DFT results

crystal & space group & system & theory & remark & result & experiment \\
\hline
HfTiZr8In2 & C2/m & - & r²SCAN & - & calculated band-gap energy 0.0 eV & - \\
intermetallic Zr$_2$TaRh & No. 123 & (1 1 0) facet, 4.6 Å film & HSE06 & - & workfunction 3.8 eV & - \\
TiMoS$_2$Te$_2$ & No. 187 & neutral point defect Te$_{Ti}$, 24-atom cell & rev-vdW-DF2 & - & density of states within about 0.4 eV of the Fermi energy 0.503 states/eV per atom; total spin magnetic moment of the cell 0.003 μ_B; max. atomic spin moment m$_s$ 0.001 μ_B & - \\
scheelite-type ScVO$_4$ & - & (1 0 1) facet, 13.2 Å film & HSE06 & - & calculated direct gap E$_g$,dir 4.279 eV & bulk ScVO4 (I41/amd): optical gap = 3.49 eV (77 K, lowest band of the luminescence excitation spectrum) \\
intermetallic Y$_2$Zn$_2$Al & No. 127 & (1 0 0) facet, 6.9 Å film & r2SCAN+rVV10 & - & workfunction 3.0 eV & - \\
AsP3 & R3 & - & HSE06 & - & a 7.866 Å; lattice parameter c 4.525 Å; density 3.449 g/cm^3; nearest-neighbor distance averaged over all atoms 2.253 Å; average nearest-neighbor distance around As (CN = 3) 2.363 Å & - \\
BaPtGa2 & R-3m & - & r²SCAN & - & a 4.331 Å; lattice parameter c 17.83 Å; density 8.114 g/cm^3; nearest-neighbor distance averaged over all atoms 2.790 Å; shortest interatomic distance 2.575 Å & - \\
Au6AgSn & P-6m2 & neutral Au vacancy (site 2 of 2), 24-atom cell, from the pure elements & r2SCAN+SOC & doubtful: it includes the strain energy of another functional's geometry & formation enthalpy 0.3 eV & - \\